First-principles data

crystal; space group; case; experimental value; theory; calculated E_gap [eV]
zircon-type lutetium vanadate; -; uniaxial ε_[110] = +1%, ε⊥ = 0; unstrained LuVO4 (I41/amd): band gap 3.79 eV (normal-incidence reflectance maximum); DD-PBE0; 4.9
Bi2Si3O9; P63/m; -0.75% biaxial strain in the (10-10) plane; -; B3PW91; 5.3
Hf₄Si₂CP; P3̄m1, no. 164; -; -; revTPSS; 0.0
trizinc diarsenide; P3̄m1, no. 164; lattice parameters set to Zn₃Sb₂ values; unstrained Zn3As2 (α): band gap 0.93 eV (298 K); GGA-PBEsol; 0.0